LiBaF3 (Pm-3m): theory against experiment

Density
- calculated, r²SCAN0: 5.37 g/cm³
- calculated, r²SCAN+rVV10: 5.38 g/cm³
- calculated, DFT-r2SCAN: 5.29 g/cm³
- calculated, DFT-PBEsol: 5.403 g/cm³
- calculated, PBE0: 5.25 g/cm³
- calculated, DFT-PBE: 5.09 g/cm³
- calculated, DFT-HSE06: 5.24 g/cm³
- lab: 5.237 g/cm³ (single crystal, 293 K, X-ray density)

Poisson's ratio
- calculated, PBE+D3: 0.247
- calculated, SevenNet-0+D3(BJ) (machine-learned potential): 0.26
- calculated, DFT-r2SCAN: 0.24
- calculated, DFT-PBEsol: 0.25
- lab: 0.244 (single crystal, 293 K, Hill average of single-crystal constants, ultrasonic pulse)

C44
- calculated, DFT-PBEsol: 49.02 GPa
- calculated, PBE+D3: 45.42 GPa
- calculated, DFT-r2SCAN: 51.9 GPa
- calculated, SevenNet-0+D3(BJ) (machine-learned potential): 38.46 GPa
- lab: 48.7 GPa

Debye temperature
- calculated, SevenNet-0+D3(BJ) (machine-learned potential): 385.1 K
- calculated, DFT-PBEsol: 424.9 K
- calculated, DFT-r2SCAN: 433 K
- calculated, PBE+D3: 406.5 K
- lab: 417.9 K (single crystal, 293 K, from elastic constants, from Hill average velocities, ultrasonic pulse)